Computed values

With r2SCAN with spin-orbit coupling, we obtain for AgCd2InSe4 [I-4] a valley splitting of the valence edge in r2SCAN of 0.000 meV.
Calculations on hexagonal Ca2CuZn2Sb3 [P63/mmc] (spin-paired calculation) with HSE yield a formation energy of -0.66 eV/atom.
With r²SCAN, we obtain for BaLu2F8 [C2/m] a theoretical band gap of 7.57 eV.
Calculations on tetragonal Li2MnI4 [I-42m] with r2SCAN+rVV10 yield a density of 3.91 g/cm³, an energy above competing phases of 29 meV/atom and a cohesive energy of 2.89 eV/atom.
Calculations on monoclinic Li2Fe3OsO8 [Cc] with r2SCAN+U yield a magnetic moment of 0.00 μB/atom.
With r²SCAN, we obtain for monoclinic OsGe2 (osmium digermanide) [C2/m] a magnetic moment of 0.00 μB/atom.
Calculations on rhombohedral Pd3Pb2Se2 [R-3m] with r²SCAN yield a formation energy of -0.46 eV/atom.
Calculations on orthorhombic BaFe2O4 (barium monoferrite) [Ama2] with PBE+U yield a volume of 16.6 Å³/atom. Experiment gives BaFe2O4 (Cmc21) a volume of 15.47 Å³/atom (diffraction).
Calculations on rhombohedral Ba2La2MnW2O12 [R-3m] with r2SCAN+U yield a theoretical least direct gap of 1.73 eV.
Calculations on Ba3Gd2Sc2O9 [R32] with r²SCAN yield a formation energy of -3.46 eV/atom.
With HSE, we obtain for tetragonal Li4SiO4 (lithium orthosilicate) [I-42m] a theoretical least direct gap of 7.78 eV.
With r²SCAN, we obtain for tetragonal Ti4Mn4H [P4/mmm] a formation energy of -0.15 eV/atom.
Calculations on hexagonal Na2LiSb [P63/mmc] with r2SCAN+rVV10 yield a formation energy of -0.63 eV/atom.
With DFT-LDA, we obtain for LaPt2Al3 [C2/m] a formation energy of -1.03 eV/atom.
Calculations on rhombohedral EuSi(PO4)2 [R-3] with r²SCAN yield a formation energy of -2.75 eV/atom.
With r2SCAN+rVV10, we obtain for rhombohedral PaAg2 [R-3m] a volume of 20.2 Å³/atom.
Calculations on monoclinic (SCl2)(POCl3) [P21/m] with r2SCAN+rVV10 yield a density of 2.11 g/cm³, an energy above competing phases of 48 meV/atom and a cohesive energy of 2.87 eV/atom.
Calculations on orthorhombic Sr2Cu3O5 [Immm] with r²SCAN yield a largest atomic moment of 0.52 μB, a magnetisation of 0.00 T and a lead of parallel spins over the best other order of -79 meV per magnetic atom.
Calculations on tetragonal Rb2PtI4Cl2 [I4/mmm] with r2SCAN+rVV10 yield a volume of 35.1 Å³/atom.
Calculations on MnFe2S4 [Pc] with r²SCAN yield a density of 3.26 g/cm³, an energy above competing phases of 42 meV/atom and a cohesive energy of 4.15 eV/atom.
With r2SCAN+rVV10, we obtain for KAgTe [P-6m2] a volume of 31.5 Å³/atom.
With GGA-PBE, we obtain for rhombohedral Na4(N3)I3 [R-3m] a volume of 27.1 Å³/atom.
Calculations on monoclinic TeSe2 [P2] with HSE yield a theoretical band gap of 1.25 eV.
With r²SCAN, we obtain for monoclinic PdSeO4 (palladium selenate) [C2/c] a volume of 15.4 Å³/atom.
Calculations on MnO2 [Pbca] with r2SCAN+U yield a volume of 9.6 Å³/atom. In experiments on MnO2 (P42/mnm), the volume is 9.21 Å³/atom (diffraction).
With r²SCAN, we obtain for orthorhombic Li2HfO3 (lithium hafnate) [Immm] a magnetic moment of 0.00 μB/atom.
Calculations on orthorhombic Gd2MnFeC4 [Amm2] (double counting: fixed, kelvin: 600) with PBEsol+DMFT at 600 K with a fixed double counting yield a magnetic ions' share of the states at the poorer edge of the gap by DMFT, taken as 0 if there is no gap or a wide band sets it of 0.0 %.
Calculations on rhombohedral Co3Fe2O8 [R-3m] with r2SCAN+U yield a density of 5.38 g/cm³ and an energy above competing phases of 146 meV/atom.
With r²SCAN, we obtain for Cs4BaU3O12 [I-4m2] a density of 6.36 g/cm³, an energy above competing phases of 48 meV/atom and a cohesive energy of 5.73 eV/atom.
With HSE, we obtain for tetragonal SrZnF4 [I41/a] a theoretical least direct gap of 7.61 eV.
Calculations on triclinic PbFe2O4 [P1] with r2SCAN+U yield a density of 5.41 g/cm³ and an energy above competing phases of 79 meV/atom.
With r2SCAN+rVV10, we obtain for orthorhombic GdNiZnGa3 [Pmma] a formation energy of -0.52 eV/atom.